As_{Te} (3-fold site) in HfCu2Rb2Te4 in No. 12 (As doping level: 12.5%) was studied in r2SCAN, where its a equals 15.55 angstrom, its b-axis length equals 4.142 angstrom, its c-axis lattice parameter equals 8.576 angstrom, its mean dopant-site bond length (CN = 3) equals 2.556 angstrom and its relative change in mean atomic volume equals -2.454 %.
Within r2SCAN, V8W in I4/mmm is found to have an a of 9.011 angstrom, a c-axis lattice parameter of 3.003 angstrom, a volumetric mass density of 8.053 g/cm3, an average nearest-neighbor distance of 2.564 angstrom and a shortest interatomic distance of 2.553 angstrom.
Within r2SCAN, Pt_{Pd} in PdIrHf4 in No. 124 (sublattice concentration 1/4) is found to have an a of 6.497 angstrom, a c-axis lattice parameter of 5.575 angstrom, a mean dopant-site bond length (CN = 10) of 2.825 angstrom and a relative change in mean atomic volume of 0.081 %.
Sn substituting for Sc (site 1 of 3) in ScInN2 in P3m1 (1 in 9) was studied in r2SCAN, where its a equals 3.578 angstrom, its c-axis lattice parameter equals 16.35 angstrom, its mean dopant-site bond length (CN = 4) equals 2.092 angstrom and its relative change in mean atomic volume equals 1.662 %.
O substituting for N (site 4 of 4) in Ti5Ta3N4 in P4mm (1 in 16) was studied in r2SCAN, where its a equals 3.064 angstrom, its c-axis lattice parameter equals 16.09 angstrom, its mean dopant-site bond length (CN = 6) equals 2.267 angstrom and its relative change in mean atomic volume equals 0.000 %.
Within r2SCAN, ZnPdRhFe in No. 216 is found to have an a of 6.011 angstrom.
Within r2SCAN, BaMg2AgSi in Fmm2 is found to have an a of 6.468 angstrom, a b-axis length of 6.484 angstrom, a c-axis lattice parameter of 11.99 angstrom, a volumetric mass density of 4.253 g/cm3, an average nearest-neighbor distance of 2.871 angstrom and a mean Ag–neighbor distance (5 nearest neighbors) of 2.852 angstrom.
ordered Zr0.8Ti0.2N in No. 166 was studied in r2SCAN, where its a equals 3.204 angstrom and its c-axis lattice parameter equals 39.08 angstrom.
Within r2SCAN, Zn_{Pt} in fluorite-type Sn2Pt (sublattice concentration 1/8) is found to have an a of 6.505 angstrom, a mean dopant-site bond length (CN = 8) of 2.838 angstrom and a relative change in mean atomic volume of 1.139 %.
Within r2SCAN, a sheet of HfZr2S3Se3 is found to have an a of 3.735 angstrom, a b-axis length of 19.40 angstrom and a thickness d from the bottommost to the topmost atom of 3.006 angstrom.
Mn substituting for Ir (next to 12 Ir) in Ir7Ni in Fm-3m (1 in 28) was studied in r2SCAN, where its a equals 7.628 angstrom, its mean dopant-site bond length (CN = 12) equals 2.700 angstrom and its relative change in mean atomic volume equals -0.235 %.
Within PBEsol, As_{Ta} in M'-yttrium orthotantalate in No. 13 (sublattice concentration 1/4) is found to have an a of 5.025 angstrom, a b-axis length of 5.379 angstrom, a c-axis lattice parameter of 5.296 angstrom, a mean dopant-site bond length (CN = 6) of 2.017 angstrom and a relative change in mean atomic volume of -1.581 %.
Within r2SCAN, SnAlPt5 in No. 123 is found to have an a of 4.003 angstrom and a c-axis lattice parameter of 7.106 angstrom.
IrFe2Ti in No. 216 was studied in r2SCAN (remark: doubtful), where its a equals 5.985 angstrom.
Within HSE06, CuYSe2 in No. 14 is found to have an a of 6.655 angstrom, a b-axis length of 7.294 angstrom and a c-axis lattice parameter of 7.036 angstrom.
Pb_{Sb} (site 2 of 2) in a sheet of InSbSe (sublattice concentration 1/12) was studied in r2SCAN, where its a equals 4.109 angstrom, its b-axis length equals 6.854 angstrom, its thickness d from the bottommost to the topmost atom equals 4.674 angstrom, its mean dopant-site bond length (CN = 3) equals 2.979 angstrom and its change in the in-plane area per atom equals 0.221 %.
MnP-type zirconium monotelluride was studied in PBEsol, where its a equals 7.332 angstrom, its b-axis length equals 3.734 angstrom, its c-axis lattice parameter equals 6.936 angstrom, its volumetric mass density equals 7.656 g/cm3, its average nearest-neighbor distance equals 2.855 angstrom and its mean Te–neighbor distance (6 nearest neighbors) equals 2.936 angstrom. In experiments on it, a = 7.391, b = 3.772, c = 6.943 Å (293 K, diffraction, on the paper's own axes).
Within r2SCAN, W_{Ti} (8-fold site) in pentatitanium trisilicide (Ti5Si3) in No. 193 (sublattice concentration 1/20) is found to have an a of 7.442 angstrom, a c-axis lattice parameter of 5.105 angstrom, a mean dopant-site bond length (CN = 8) of 2.597 angstrom and a relative change in mean atomic volume of -0.347 %.
Sb_{Bi} in BiSc4Se2 in No. 11 (sublattice concentration 1/4) was studied in r2SCAN, where its a equals 3.924 angstrom, its b-axis length equals 12.83 angstrom, its c-axis lattice parameter equals 6.601 angstrom, its mean dopant-site bond length (CN = 6) equals 2.969 angstrom and its relative change in mean atomic volume equals -0.299 %.
C40 titanium disilicide was studied in r2SCAN, where its a equals 4.705 angstrom, its c-axis lattice parameter equals 6.561 angstrom, its volumetric mass density equals 4.121 g/cm3, its average nearest-neighbor distance equals 2.564 angstrom and its shortest interatomic distance equals 2.553 angstrom. When TiSi2 (P6422) is measured, a = 4.69, c = 6.49 Å (film, Bragg-Brentano X-ray diffraction). When TiSi2 (orthorhombic, Fddd) is measured, the density is 4 g/cm³.
In_{Pb} (site 2 of 4) in ordered PbS0.125Te0.875 in No. 2 (sublattice concentration 1/16) was studied in r2SCAN, where its a equals 4.555 angstrom, its b-axis length equals 7.895 angstrom, its c-axis lattice parameter equals 15.78 angstrom, its mean dopant-site bond length (CN = 6) equals 3.157 angstrom and its relative change in mean atomic volume equals -0.897 %.
As substituting for Cu in Cu2HgSnS4 in I-42m (1 in 8) was studied in r2SCAN, where its a equals 5.575 angstrom, its c-axis lattice parameter equals 11.31 angstrom, its mean dopant-site bond length (CN = 4) equals 2.545 angstrom and its relative change in mean atomic volume equals 2.850 %.
S_{As} (next to 2 Al and 2 Ga) in ordered Ga0.75Al0.25As in No. 115 (sublattice concentration 1/16) was studied in r2SCAN, where its a equals 4.024 angstrom, its c-axis lattice parameter equals 11.27 angstrom, its mean dopant-site bond length (CN = 4) equals 2.466 angstrom and its relative change in mean atomic volume equals 0.047 %.
Ni4Pt3Ge4 in No. 156 was studied in r2SCAN, where its a equals 3.960 angstrom and its c-axis lattice parameter equals 11.46 angstrom.